Simulation summary

MoPt2-type VNi<sub>2</sub>(010) surface, d<sub>slab</sub> = 7.1 Å; DFT (PBE); density of states N(E) averaged over approximately E<sub>F</sub> ± 0.2 eV 1.341 states/eV per atom
zinc metastannate (ZnSnO<sub>3</sub>) [C2/m, #12]; HSE06@PBE; calculated band gap 2.6 eV; vs measured: ZnSnO3 (R-3): optical gap = 3.7 eV (at an unstated temperature, by optical absorption)